Calculated properties

Q: What does SevenNet-l3i5 (machine-learned potential) give for Cu2InScO4 (P-3m1) (on the lattice of Cu2InAlO4)?
A: The arithmetic mean of the Voigt and Reuss shear moduli is 30.63 GPa, the E_Hill is 87.39 GPa, the elastic constant C11 is 238.5 GPa, the elastic constant C12 is 138.8 GPa, the elastic constant C13 is 162.0 GPa and the elastic constant C33 is 493.6 GPa.

Q: What does MACE-MPA-0 (machine-learned potential) give for B4 Fe3 Nd1 (Pm, no. 6)?
A: The arithmetic mean of the Voigt and Reuss shear moduli is 85.21 GPa, the E_Hill is 212.8 GPa, the νH is 0.249, the vL (polycrystal) is 6.086 km/s, the S-wave velocity of the polycrystalline material is 3.519 km/s and the Debye characteristic temperature from elastic data is 527.6 K.

Task: estimate the AM05 result for wurtzite gallium(III) antimonide.
Answer: arithmetic mean of the Voigt and Reuss shear moduli 30.87 GPa, E_Hill 76.74 GPa, elastic constant C11 95.12 GPa, elastic constant C12 31.64 GPa, elastic constant C13 21.35 GPa and elastic constant C33 108.8 GPa
In the lab, GaSb (cubic, F-43m) shows a Young's modulus of 76 GPa (298 K). In the lab, GaSb (zincblende, F-43m) shows a shear modulus of 35.4 GPa (isotropic polycrystal average).

Task: estimate the GFN1-xTB (tight binding) result for Mo2 Nb1 S8 W1 (P3m1, no. 156).
Answer: arithmetic mean of the Voigt and Reuss shear moduli 22.65 GPa, E_Hill 59.88 GPa, elastic constant C11 154.8 GPa, elastic constant C12 40.22 GPa, elastic constant C13 12.89 GPa and elastic constant C33 89.39 GPa

Task: estimate the PBE result for spinel cadmium aluminum oxide.
Answer: arithmetic mean of the Voigt and Reuss shear moduli 68.22 GPa, E_Hill 181.0 GPa, elastic constant C11 225.7 GPa, elastic constant C12 148.5 GPa and elastic constant C44 99.82 GPa

Task: estimate the SevenNet-0 (machine-learned potential) result for Cd2 Mg1 Te8 Zn5 (P3m1, no. 156).
Answer: arithmetic mean of the Voigt and Reuss shear moduli 13.01 GPa, E_Hill 35.20 GPa, elastic constant C11 57.91 GPa, elastic constant C12 33.21 GPa, elastic constant C13 27.23 GPa and elastic constant C33 68.72 GPa

Task: estimate the PET-OMat-S (machine-learned potential) result for CsRbSnBr6 (F-43m).
Answer: arithmetic mean of the Voigt and Reuss shear moduli 3.77 GPa, E_Hill 9.72 GPa, elastic constant C11 11.41 GPa, elastic constant C12 5.80 GPa, elastic constant C44 4.60 GPa and νH 0.289

Q: What does r2SCAN give for rock-salt SnTe (Fm-3m)?
A: The arithmetic mean of the Voigt and Reuss shear moduli is 29.64 GPa, the E_Hill is 72.98 GPa, the elastic constant C11 is 127.6 GPa, the elastic constant C12 is 4.13 GPa, the elastic constant C44 is 17.25 GPa and the νH is 0.231.
As measured, it has a shear modulus of 20.8 GPa (isotropic average of measured elastic constants), a Young's modulus of 51.2 GPa (ultrasonic pulse echo), a C11 of 109.3 GPa (cubic, 293 K), a C12 of 2.1 GPa (cubic, 293 K), a C44 of 9.7 GPa (single crystal) and a Poisson's ratio of 0.267 (isotropic average of measured elastic constants).

Task: estimate the EAM (force field) result for Co3Cu4Al (P3m1).
Answer: arithmetic mean of the Voigt and Reuss shear moduli 39.94 GPa, E_Hill 106.0 GPa, elastic constant C11 164.8 GPa, elastic constant C12 89.22 GPa, elastic constant C13 52.24 GPa and elastic constant C33 198.6 GPa

Task: estimate the PBE result for Mg3 O4 Zn1 (Pm3̄m, no. 221).
Answer: arithmetic mean of the Voigt and Reuss shear moduli 101.8 GPa, E_Hill 250.4 GPa, relative energy E_rel (reference: P4/mmm structure) -1.91 meV/atom, νH 0.229 and vL (polycrystal) 8.219 km/s

Task: estimate the PBE result for cubic perovskite yttrium monoaluminate.
Answer: arithmetic mean of the Voigt and Reuss shear moduli 137.7 GPa, E_Hill 336.4 GPa and relative energy E_rel (reference: R3̄c structure) 104.0 meV/atom

Task: estimate the r2SCAN result for wurtzite gallium monoarsenide (P6₃mc, no. 186).
Answer: arithmetic mean of the Voigt and Reuss shear moduli 46.57 GPa, E_Hill 115.2 GPa, elastic constant C11 140.2 GPa, elastic constant C12 46.06 GPa and elastic constant C13 27.09 GPa
Experimentally, GaAs (F-43m) has a Young's modulus of 117 GPa. Experimentally, GaAs (phase not stated) has a shear modulus of 46.6 GPa (isotropic average).